Calculated properties

Crystal & Space group & Case & Functional & Remark & Result & experiment \\
\hline
SrCa$_{3}$Sn$_{2}$O$_{8}$ & Amm2 & - & WC & doubtful & hole effective mass (harmonic mean over directions) 1.273 m_e & - \\
Mg2Pd5Ag3Au2 & Cm & - & EAM (force field) & - & modulus of rigidity (Hill average) 29.19 GPa; aggregate Young's modulus Y (VRH) 80.96 GPa; largest normal-mode wavenumber at the simulation cell's Brillouin-zone center 319.8 1/cm; formation energy referenced to the C2/m phases of Mg$_{2}$Pd$_{5}$Au$_{5}$ and Mg$_{2}$Pd$_{5}$Ag$_{5}$ 14.10 meV atom⁻¹; Voigt-Reuss-Hill Poisson ratio ν$_{VRH}$ 0.387; polycrystalline longitudinal sound velocity 3.815 km s⁻¹ & - \\
Ba$_{3}$Fe$_{2}$SnO$_{9}$ & P4/mmm & Zn$_{Fe}$, 1 in 4 & r2SCAN & - & DOS within ~0.4 eV of E$_{F}$ 0.185 states/eV per atom; net spin magnetisation per cell 10.13 Bohr magnetons; largest local magnetic moment (spin contribution) 2.983 Bohr magnetons & - \\
beryllium diphosphide (BeP$_{2}$) & C2/c & - & DD-RSH-CAM & - & calculated widest gap in the density of states around E$_{F}$ 1.547 eV; calculated energy gap between occupied and unoccupied states 1.547 eV & - \\
HfTaS2Se2 & Cm & sheet, 2 layers & LDA & - & DOS within ~0.2 eV of E$_{F}$ 0.382 states/eV per atom & - \\
Sc$_{2}$SbTe & R$\bar{3}$m & Va$_{Sb}^{0}$, 28-atom cell & LDA & - & DOS within ~0.4 eV of E$_{F}$ 0.634 states/eV per atom & - \\
orthorhombic magnesium silicon nitride & - & Te$_{Si}$, 1 in 8 & DD-RSH-CAM & - & calculated widest gap in the density of states around E$_{F}$ 3.713 eV; calculated energy gap between occupied and unoccupied states 3.713 eV & undoped MgSiN2 (wurtzite-type superstructure, orthorhombic, Pna21): band gap 5.6 eV (powder, X-ray absorption and emission spectroscopy) \\
Ba6Cu3Al2Ga19 & P2 & far pair & r2SCAN & - & shortest Al–Al distance 5.163 Å & - \\
HfZr$_{4}$N & P$\bar{1}$ & (110) surface plane, 11.1 Å film & HSE06 & doubtful: it includes the strain energy of another functional's geometry & E$_{surf}$ 1.96 J m⁻² & - \\
CsVAs$_{2}$S$_{7}$ & C2 & - & HSE06 & - & density 2.939 g/cm3; mean nearest-neighbour (NN) spacing 2.319 Å; unit-cell parameter a 8.913 Å; b lattice parameter 9.972 Å; lattice parameter c 7.150 Å; ∠(a, c) of the conventional cell 97.06 deg & - \\
Y$_{8}$BTe$_{4}$Se$_{3}$ & R$\bar{3}$m & I$_{Te}$ (site 1 of 2), 1 in 8 & r2SCAN & - & substitution energy 0.56 eV & - \\
manganese aluminum (MnAl) & Pm$\bar{3}$m & Fe$_{Mn}$, 1 in 16 & PBEsol & - & DOS within ~0.4 eV of E$_{F}$ 0.931 states/eV per atom; spin polarization P close to the Fermi level -71.91 %; net spin magnetisation per cell 28.43 Bohr magnetons; largest local magnetic moment (spin contribution) 2.170 Bohr magnetons & - \\
L12 FePt$_{3}$ & - & Mg$_{Fe}$, 1 in 8 & LDA & not the ground state & substitution energy -2.09 eV & - \\
Bi$_{5}$Sb$_{7}$ & - & (010) surface slab, about 13 Å thick ({11-20} on the underlying hexagonal axes), with Sn for the outermost Sb & HISS & doubtful: this k-mesh is coarse for a metal & work function 4.47 eV & - \\
MgTaGe & P4/nmm & (001) surface plane, 14.0 Å film & HSE12s & - & DOS within ~0.2 eV of E$_{F}$ 0.465 states/eV per atom & - \\
Ag$_{11}$CuSn$_{3}$Sb & Pmm2 & Li$_{Ag}$ (site 6 of 6), 1 in 22 & HSE06 & - & DOS within ~0.4 eV of E$_{F}$ 0.228 states/eV per atom & - \\